First-principles data

Task: estimate the r2SCAN+U result for YNi7O12 in Im-3.
Answer: DOS at E_F 0.15 per eV per atom

Task: estimate the r2SCAN result for Rh4Sn3Te in Pm.
Answer: 450 nm reflectance 48 %, 550 nm reflectance 51 %, 633 nm reflectance 53 % and 650 nm reflectance 53 %

Q: What does r2SCAN give for Y4FeGa in P-1?
A: The formation energy from the elements is -0.17 eV per atom.

Task: estimate the r2SCAN result for La2RhZn in P2_1/m.
Answer: spectral extent of optical hyperbolicity 0.00 eV and average interband ε₂ between 800 and 2500 nm 44

Task: estimate the r2SCAN result for cotunnite HfO2 in Pnma.
Answer: ⟨V_Bader⟩(Hf) 9.4 Å³ and ⟨V_Bader⟩(O) 10.1 Å³

Task: estimate the HSE06 result for C3H9AsN6O4 in P-1.
Answer: calculated E_g^dir 5.82 eV and calculated E_g (with SOC) 5.65 eV

Q: What does r2SCAN give for V3NiC in P2_1/m?
A: The NN V–C separation is 1.99 Å and the NN V–Ni separation is 2.44 Å.

Q: What does r2SCAN give for Ta14NbRh in Cmmm?
A: The unscreened plasma energy of the conduction electrons is 5.38 eV, the unscreened plasma energy (minimum over polarisation directions) is 4.18 eV, the lowest plasmon excitation energy is 22.15 eV, the −ε_1/ε_2 at 633 nm is 0.36, the solar absorptance of an opaque sample is 33 % and the VLT (10 nm film) is 26 %.

Q: What does r2SCAN with spin–orbit coupling give for TiP2Se6 in R3?
A: The spin splitting ΔE_VB is 55 meV and the CB spin splitting is 12 meV.

Q: What does r2SCAN give for Ni2Au2Zn3 in C2/m?
A: The CIELAB lightness L* is 79, the a* value is 0.00, the b* is 2 and the chroma in the CIE L*a*b* colour space is 2.

Task: estimate the r2SCAN result for ScZrCoZn in F-43m.
Answer: zinc 3d occupation number per atom 9.9 and E_F-referenced center of mass of the occupied Zn 3d partial DOS -7.35 eV

Task: estimate the r2SCAN result for Sc8CO3S3 in R-3m.
Answer: shear modulus 84.8 GPa, E 207 GPa, Poisson's ratio σ 0.22, density 3.84 g/cm³, bulk modulus of elasticity 125 GPa and universal anisotropy index (5G_V/G_R + K_V/K_R − 6) 0.04

Q: What does r2SCAN give for Pb2OBrF in Cmme?
A: The bromine 4p occupation number per atom is 5.5, the occupied Br 4p band centre relative to the VBM is -1.45 eV, the fluorine 2p occupation number per atom is 5.6 and the occupied F 2p band centre relative to the VBM is -3.83 eV.

Task: estimate the r2SCAN result for KNa2P3O6N3H3·2H2O in P-1.
Answer: C45 -0.8 GPa, C46 -0.9 GPa and C56 -5.3 GPa

Q: What does r2SCAN give for VGa12Al6 in R-3?
A: The ε_2 at 3 eV excluding the intraband (Drude) term is 19 and the ε_2 at 5 eV excluding the intraband (Drude) term is 4.4.

Q: What does r2SCAN give for YScPt2 in P4/mmm?
A: The calculated electronic band gap is 0.00 eV.

Task: estimate the r2SCAN result for CuAl3Se5 in P1.
Answer: C45 0.1 GPa, C46 -0.8 GPa and C56 -2.0 GPa

Task: estimate the r2SCAN result for SrIrPdGa2 in I-4m2.
Answer: real part of the relative permittivity at 633 nm -5.6 and ε″(633 nm) 22

Task: estimate the r2SCAN+rVV10 result for ordered Mg0.75Cd0.25Te in P-4m2.
Answer: C11 61.2 GPa, C12 23.4 GPa, C13 34.3 GPa, C33 49.4 GPa, C44 18.8 GPa and C66 7.8 GPa

Task: estimate the r2SCAN result for BaTiNb2O8 in C2/m.
Answer: Pugh's ductility index (B/G) 1.63, longitudinal wave speed c_L 4.40 km s⁻¹, v_t 2.56 km s⁻¹, mean sound speed 2.84 km s⁻¹, θ_D 331 K and minimum lattice contribution to the thermal conductivity 0.81 W/(m·K)

As measured, AmP (Fm-3m) has a volume of 23.29 Å³/atom (diffraction).
Task: estimate the r2SCAN result for NaCl-type americium phosphide.
Answer: volume per atom 24.1 Å^3/atom

Task: estimate the r2SCAN result for La6RhGe2 in P-62m.
Answer: shear modulus 18.7 GPa, E 50.2 GPa, Poisson's ratio σ 0.34, density 6.95 g/cm³, bulk modulus of elasticity 53.6 GPa and universal anisotropy index (5G_V/G_R + K_V/K_R − 6) 0.22

Q: What does r2SCAN+rVV10 give for cesium tetrachloropalladate(II) (Cs2PdCl4) in P4/mmm?
A: The B_0 is 13 GPa.

Q: What does r2SCAN give for SrPdZnSb2 in P4/nmm?
A: The 450 nm reflectance is 48 %, the 550 nm reflectance is 38 %, the 633 nm reflectance is 41 % and the 650 nm reflectance is 43 %.